Nb7B6C3 (Cmmm): theory against experiment

Volume: measured: 10.53 Å³/atom (diffraction) | calculated: PBE 10.6 Å³/atom; r2SCAN 10.55 Å³/atom